DFT results

HSEsol run on As₂CdMgP₂Sn₂ (space group No. 1), +3% uniaxial strain parallel to [100] finished: cell volume per atom = 26.1 Å3/atom
PET-OMAD-S+D3(BJ) (machine-learned potential) run on Hf₂SSe₅Sn (space group No. 156), +0.8% uniaxial strain parallel to [112̄0] finished: cell volume per atom = 22.8 Å3/atom
r2SCAN+D3(BJ) run on ZrS2 (space group R-3m) finished: lowest zone-center optical phonon frequency (negative if imaginary) = 161.2 cm^-1
r2SCAN run on Ca₃F₂N₂Sr (space group No. 166) finished: volumetric mass density = 3.481 g/cm^3, average nearest-neighbor distance ⟨d_NN⟩ = 2.462 angstrom, unit cell dimension a = 7.200 angstrom, unit cell dimension c = 17.46 angstrom, mean nearest-neighbour (NN) distance of strontium for a coordination number of 6 = 2.537 angstrom, mean nearest-neighbour (NN) distance of calcium for a coordination number of 6 = 2.545 angstrom
PBEsol run on Al₂GaSb₃ (space group No. 21) finished: E_f = -0.12 eV per atom
PBEsol run on TiGeO4 (space group I-4m2), -2.4% biaxial strain in the (110) plane finished: lowest zone-center optical phonon frequency (negative if imaginary) = 177.5 cm^-1, direction-averaged optical dielectric constant = 5.317, long-wavelength index of refraction (isotropic average) = 2.306
SevenNet-l3i5 (machine-learned potential) run on CuS₃Sr₂ (space group No. 71) finished: E_f = -1.41 eV per atom
LDA run on F₈HgSr₃ (space group No. 221) finished: cell volume per atom = 14.8 Å3/atom
PBEsol run on BaCa₂Zn₂ (space group No. 65) finished: lowest zone-center optical phonon frequency (negative if imaginary) = 55.26 cm^-1
PBEsol run on Ru4NiPd3P4 (space group P-43m) finished: E_f = -0.53 eV per atom
HSE06 run on C₂P₂Ti₃V (space group No. 156) (remark: doubtful: it includes the strain energy of another functional's geometry) finished: E_f = -1.09 eV per atom
M05-2X run on alpha-CdP₂, +2.4% (001) biaxial strain finished: calculated lowest direct band-gap energy E_dir = 4.349 eV; vs lab value: unstrained CdP2 (P43212): band gap = 2.02 eV (single crystal, 293 K)
PBEsol run on AsGa₂In₂Sb₃ (space group No. 25) finished: bulk modulus B_0 = 50 GPa
PET-MAD-S 1.6 (machine-learned potential) run on BeS₄TeZn₄ (space group No. 160), -3.6% [112̄0] uniaxial strain, lateral dimensions fixed finished: E_strain = 9.776 meV/atom, longitudinal stress in uniaxial tension (+) or compression (−) = -4.411 GPa
MACE-MPA-0 (machine-learned potential) run on Au₂Ba₂Sn (space group No. 71), under biaxial strain of +3% in the (100) plane, other dimensions fixed finished: E_strain = 13.39 meV/atom, mean in-plane stress σ_∥ (positive = tensile) = 2.084 GPa
HSE06 run on GaMgPdZr (space group No. 216) finished: electronic density of states near the Fermi level (within about 0.2 eV) = 0.342 states/eV per atom, average v_F = 6.795 10⁵ m/s
PET-OMAD-S+D3(BJ) (machine-learned potential) run on SiTe (space group No. 36), -2% (010) biaxial strain (remark: doubtful: it relaxed to a cell whose proportions differ from the given one's by over 8%; without LO-TO splitting) finished: highest optical phonon frequency at Γ = 533 cm^-1
MGGAC run on Zn2CdHgS3Se (space group Pm) finished: calculated lowest direct band-gap energy E_dir = 1.639 eV
r2SCAN run on AlB2-type B₂Sc finished: unit cell dimension a = 3.142 angstrom, unit cell dimension c = 3.526 angstrom, volumetric mass density = 3.666 g/cm^3, average nearest-neighbor distance ⟨d_NN⟩ = 2.053 angstrom, mean nearest-neighbour (NN) distance of scandium for a coordination number of 12 = 2.530 angstrom; vs lab value: a = 3.148, c = 3.515 Å (295 K, quoted from earlier work), density = 3.667 g/cm³ (X-ray density)
HSE06 run on Ruddlesden-Popper Ba2SnO4 (space group I4/mmm), -0.5% uniaxial strain along [001] finished: mean transverse strain ε_trans = 0.148 %
PET-MAD-S 1.6 (machine-learned potential) run on AlNaPoTe (space group No. 46) finished: speed of sound (shear waves, polycrystal) = 1.305 km s⁻¹, Debye temperature Θ_D from the average sound velocity = 139.2 K
MS1 run on Ta₄V₃ (space group No. 191) finished: cell volume per atom = 16.0 Å3/atom
r2SCAN+rVV10 run on I₂ORu (space group No. 71) finished: electronic density of states near the Fermi level (within about 0.2 eV) = 0.455 states/eV per atom, average v_F = 5.365 10⁵ m/s
r2SCAN+D3(BJ) run on CdI2-type HfSe₂, +2% uniaxial strain parallel to [0001] finished: unit cell dimension a = 3.742 angstrom, unit cell dimension c = 6.322 angstrom, volumetric mass density = 7.288 g/cm^3, average nearest-neighbor distance ⟨d_NN⟩ = 2.663 angstrom, minimum first-shell distance around Se = 2.663 angstrom, maximum first-shell bond length around selenium = 2.663 angstrom; vs lab value: unstrained HfSe2 (P-3m1): a = 3.75, c = 6.16 Å (X-ray diffraction), density = 7.46 g/cm³
r2SCAN run on Cl₂F₄InTl (space group No. 12) finished: average In-site bond length (4 nearest neighbors) = 2.073 angstrom
PBEsol run on Cd3Hg3S2Se4 (space group P3m1) (remark: doubtful) finished: c-axis phonon thermal conductivity κ_ph at T = 300 K = 0.730 W/m·K
HSE06 run on AlNi₂Pt (space group No. 119) finished: cell volume per atom = 12.7 Å3/atom
HISS run on Cu2ZnGeS2Te2 (space group Fmm2), at 4 GPa finished: calculated lowest direct band-gap energy E_dir = 0.917 eV
vdW-DF-cx run on CuGaInNaTe₄ (space group No. 82) finished: electron band mass = 0.07 m_e
PET-OMat-S+D3(BJ) (machine-learned potential) run on AsBrS (space group No. 186) finished: VRH shear modulus G = 14.62 GPa, VRH Young's modulus = 37.20 GPa, elastic constant C11 = 68.51 GPa, elastic constant C12 = 30.50 GPa, elastic constant C13 = 9.76 GPa, elastic constant C33 = 32.92 GPa
LDA run on rock-salt OSr (space group No. 225), -0.8% (001) biaxial strain finished: lowest zone-center optical phonon frequency (negative if imaginary) = 202.5 cm^-1, direction-averaged optical dielectric constant = 3.880, long-wavelength index of refraction (isotropic average) = 1.970, birefringence Δn (n_e − n_o) = -0.003; vs lab value: unstrained OSr (Fm-3m): electronic permittivity = 3.31 (square of refractive index, labelled sodium D line), refractive index = 1.87 (average index)
PBEsol run on hcp Pd finished: cell volume per atom = 14.6 Å3/atom; vs lab value: Pd (Fm-3m): volume = 14.75 Å³/atom (diffraction)